DFT results

Within PBEsol+D3, Al3B3N5P in P3m1 is found to have a directional harmonic mean hole mass ⟨1/m_h*⟩⁻¹ of 0.492 mₑ.
Within PBE, Nb₄Sb₂O in P6̄m2 is found to have a calculated energy gap of 0.00 eV.
thortveitite-type Ni₂As₂O₇ was studied in PBE+U, where its volume equals 12.1 Å³/atom. In experiments on Ni2As2O7 (P1), the volume is 11.44 Å³/atom (295 K, diffraction).
SrCaTi₂O₆ in P4mm (+3.6% biaxial (001) strain at constant perpendicular cell length) was studied in r²SCAN, where its E(ε) − E(0) equals 37.55 meV/atom and its average in-plane stress (tensile positive) equals 13.47 GPa.
NbW₂MoSe₈ in Pmm2 (-2.25% biaxial (010) strain at constant perpendicular cell length) was studied in GFN1-xTB (tight binding), where its DOS within ~0.4 eV of E_F equals 0.316 states/eV per atom, its E(ε) − E(0) equals 10.49 meV/atom and its average in-plane stress (tensile positive) equals -4.173 GPa.
Fe₄Pt₃Pd in Cmmm (ε_biax = +1% in the (010) plane) was studied in PET-OMat-S (machine-learned potential), where its volume equals 14.1 Å³/atom.
Within PET-OMAD-S (machine-learned potential), SrAuSi3 in I4mm (+1.5% biaxial strain in the (001) plane) is found to have an E(ε) − E(0) of 2.880 meV/atom and an average in-plane stress (tensile positive) of 1.752 GPa.
Within PBE, HfTiO4 in Pmn21 is found to have a calculated E_g (direct) of 3.463 eV.
Sn₄SSeTe₆ in Pm was studied in r2SCAN+rVV10 (remark: doubtful: it includes the strain energy of another functional's geometry), where its formation energy per atom equals -0.18 eV atom⁻¹.
Within r²SCAN, Sc2TeSe in P3m1 (-2.25% uniaxial strain along [1-100]) is found to have a DOS within ~0.4 eV of E_F of 0.543 states/eV per atom.
Within PBE, Heusler ZrCu2Al in Fm-3m is found to have a volume of 15.3 Å³/atom.
Within r²SCAN, W₅Mo₂N₇ in P6̄m2 (uniaxially strained by -1% along [0001]) is found to have a volume of 10.2 Å³/atom.
3C-SiC in F-43m (at 4 GPa) was studied in SevenNet-l3i5 (machine-learned potential), where its volume equals 10.3 Å³/atom. As measured, SiC (F-43m) at ambient pressure has a volume of 10.35 Å³/atom (diffraction).
Ga₆InAlN₈ in P4̄2m was studied in HSE06@PBE, where its calculated E_g (direct) equals 2.770 eV.
ScAl5N6 in R32 was studied in MACE-MPA-0+D3(BJ) (machine-learned potential), where its B_0 equals 212 GPa.
Sc₂HfO₅ in Cmc2₁ (uniaxially strained by -2.4% along [100]) was studied in WC (remark: doubtful), where its effective mass of electrons equals 1.75 mₑ.
Pb₆SeTe₅ in C2/m was studied in GLLB-SC (remark: doubtful), where its effective mass of electrons equals 0.16 mₑ.
Mo₄Co₃Ni₅Sn₄ in P4̄3m was studied in LDA, where its DOS within ~0.4 eV of E_F equals 1.280 states/eV per atom.
Within PET-OMat-S (machine-learned potential), Si₉Ge₃N₁₆ in P1 (ε_biax = -1% in the (100) plane) is found to have a volume of 11.0 Å³/atom.
Within PET-OMAD-S (machine-learned potential), cubic CsI (ε_biax = -3.6% in the (110) plane) is found to have an E(ε) − E(0) of 10.65 meV/atom and an average in-plane stress (tensile positive) of -1.141 GPa.
Within PBEsol, Ni₄SiGe₃ in Pm is found to have a DOS within ~0.2 eV of E_F of 0.283 states/eV per atom.
Within rev-vdW-DF2, SbB₃N₄ in P6̄m2 is found to have a formation energy per atom of 1.07 eV atom⁻¹.
Within LDA, NiGa₂S₄ in C2/m is found to have a net magnetization of 0.00 Bohr magnetons per atom.
Within MACE-MPA-0 (machine-learned potential), PbSc₂ZrO₆ in P2₁/c is found to have a formation energy per atom of -2.94 eV atom⁻¹.
GaP in R-3m (+1.2% biaxial strain in the (0001) plane) was studied in PBE, where its volume equals 21.8 Å³/atom. In experiments on unstrained GaP (F-43m), the volume is 20.24 Å³/atom (diffraction).
Within PBE, Sr₂PbTiO₆ in P4/mmm is found to have a G_VRH of 75.71 GPa, a polycrystalline Young's modulus (Hill) of 190.9 GPa, an elastic modulus C11 of 253.1 GPa, an elastic modulus C12 of 76.02 GPa and an elastic modulus C13 of 72.17 GPa.
Within PBE+U, Eu₄OI₆ in P6₃mc is found to have a formation energy per atom of -2.15 eV atom⁻¹.
A nanosheet of TiSe₂ (isotropic in-plane strain of -2%) was studied in PBE, where its lowest optical phonon frequency at Γ (imaginary shown as negative) equals 131.8 cm^-1.
PbSnTi2O6 in P4/mmm was studied in PBEsol, where its B_0 equals 191 GPa.
YGa₃O₆ in R3 (ε_biax = -1% in the (0001) plane) was studied in PBE (remark: doubtful), where its directional harmonic mean hole mass ⟨1/m_h*⟩⁻¹ equals 2.947 mₑ.
Ba₂ZrSnO₆ in P4/mmm (under uniaxial strain of +3% in the [001] direction, other dimensions fixed) was studied in PBEsol (remark: without LO-TO splitting), where its highest-frequency Γ mode without LO–TO splitting equals 621 cm^-1.
Within PBE, Zr₄RuPt₃Si₄ in Pm (uniaxially strained by +3% along [010]) is found to have a lattice constant a of 6.576 angstrom, a b lattice parameter of 4.051 angstrom, a unit-cell edge length c of 7.496 angstrom, a mass density of 9.676 g/cm^3, a mean nearest-neighbor separation of 2.586 angstrom and a distance from ruthenium to the closest atom in its first coordination shell of 2.447 angstrom.